First-principles data

1. ordered Hf0.2Zr0.4Ti0.4N (space group I4/mmm, tetragonal), -2.4% (110) biaxial strain: PBE volume 10.8 A^3/atom
2. Ni (nickel) (space group I4/mmm, tetragonal): EAM (force field) volume 11.2 A^3/atom; vs measured: Ni (Fm-3m): volume = 10.94 Å³/atom (293 K, diffraction)
3. Ga2RuSc4Zn (space group R-3m, rhombohedral), uniaxially strained by -0.75% along [0001]: PBEsol volume 17.4 A^3/atom
4. InGa2Al3N6 (space group P3m1), -1.6% biaxial strain in the (10-10) plane: PET-OMat-S+D3(BJ) (machine-learned potential) volume 11.4 A^3/atom
5. ordered AlSb0.5As0.5 (space group P-4m2, tetragonal): PBE volume 26.8 A^3/atom
6. SnHfSi2O8 (space group Pmmm): SevenNet-0 (machine-learned potential) volume 10.5 A^3/atom
7. ZrSi3O8 (space group P3m1): PBE+U volume 20.4 A^3/atom
8. IrMn3 (space group P63/mmc, hexagonal), +1.6% (11-20) biaxial strain: PET-OMAD-S (machine-learned potential) volume 11.5 A^3/atom
9. MgZnTe2 (space group P3m1), +2% biaxial strain in the (0001) plane: LDA volume 30.9 A^3/atom
10. Pt3TeSSe4 (space group Cm): vdW-DF-cx volume 21.1 A^3/atom
11. ordered Sc0.5Al0.25In0.25N (space group Pmm2, orthorhombic): PBEsol volume 10.9 A^3/atom
12. AlIn5N6 (space group Cm, monoclinic), at 10 GPa: SevenNet-l3i5 (machine-learned potential) volume 14.1 A^3/atom